Computed values

r2SCAN run on SrZnO2 [Pna21], (010) surface, 10.8 Å film finished: ionization potential (IP) = 4.15 eV
sX-LDA run on Cd2ZnSeTe2 [Cmc21, #36], (010) facet, film 3.8 angstroms in thickness finished: ionization potential (IP) = 6.09 eV
PBEsol run on NaNpCO5 [Pmn21, #31], (100) facet, film 9.7 angstroms in thickness finished: ionization potential (IP) = 2.87 eV
PBEsol run on BaSr5O6 [C2/m, #12], (010) facet, film 11.0 angstroms in thickness finished: ionization potential (IP) = 3.13 eV
HSE06 run on LiCaGaN2 [P21/c], (010) surface, 3.4 Å film finished: ionization potential (IP) = 4.58 eV
r2SCAN+SOC run on KTlCl2 [R3m], (11-20) surface, 8.7 Å film finished: ionization potential (IP) = 5.90 eV
HSE06 run on MgZn3Te4, (11-20)-cut slab, slab thickness of about 11 Å finished: ionization potential (IP) = 5.89 eV
r2SCAN+D3(BJ) run on MgSn7O8 [Amm2], sheet, 2 layers (remark: doubtful) finished: ionization potential (IP) = 4.53 eV
HSE06 run on Na2TiO3, (001)-cut slab, thickness of about 8 Å, with substitution of the outermost Na by K finished: ionization potential (IP) = 5.05 eV
TASK run on Al5P2AsSb2 [Imm2], (100) surface, 8.2 Å film finished: ionization potential (IP) = 5.62 eV
MS-PBEl run on In2Ga3P4As [Cm, #8], (010) facet, film 4.0 angstroms in thickness finished: ionization potential (IP) = 5.45 eV
r2SCAN run on LaBiO4 [C2/c, #15], (001) facet, film 6.2 angstroms in thickness finished: ionization potential (IP) = 5.68 eV
PBEsol+D3(BJ) run on InGa5N6 [C2, #5], (100) facet, film 14.6 angstroms in thickness finished: ionization potential (IP) = 5.77 eV
HSE06 run on GaBP2 [P3m1, #156], (11-20) facet, film 7.0 angstroms in thickness finished: ionization potential (IP) = 5.77 eV
HSE06 run on stishovite (SiO2), (101) facet, film 9.0 angstroms in thickness finished: ionization potential (IP) = 8.14 eV; vs lab value: SiO2 (amorphous): ionisation energy 9.4 eV
vdW-DF3-opt2 run on BiNbO4 [I41/a, #88], (001) facet, film 8.4 angstroms in thickness finished: ionization potential (IP) = 7.32 eV
vdW-DF-C09 run on Ca3InN3 [Cmcm], (001) surface, 7.5 Å film finished: ionization potential (IP) = 3.28 eV
HSE06+D3(BJ) run on ZnBi2F12 [P-1, #2], two-dimensional structure, 1L finished: ionization potential (IP) = 12.16 eV
LAK run on γ-CsPbI3 [Pnma, #62], (010) facet, film 9.5 angstroms in thickness finished: ionization potential (IP) = 5.94 eV; vs lab value: CsPbI3 (orthorhombic perovskite, Pnma): ionisation energy 6.25 eV (film, UPS with fitted band onset)
PBEsol run on β-NaGaO2, (010) facet, film 7.2 angstroms in thickness finished: ionization potential (IP) = 5.84 eV
r2SCAN+rVV10 run on Ca2CrNbO6 [P21/c, #14], (010) facet, film 5.5 angstroms in thickness (remark: not the ground state) finished: ionization potential (IP) = 4.15 eV
SOGGA run on NaSO4 [P-1, #2], (001) facet, film 11.5 angstroms in thickness finished: ionization potential (IP) = 6.98 eV
r2SCAN run on CdInPSe, (11-20)-cut slab, ~8 Å thick, indexed on the ordered crystal's axes finished: ionization potential (IP) = 5.70 eV
HSE06 run on CaPtP [Pmc21, #26], (110) facet, film 11.5 angstroms in thickness finished: ionization potential (IP) = 3.61 eV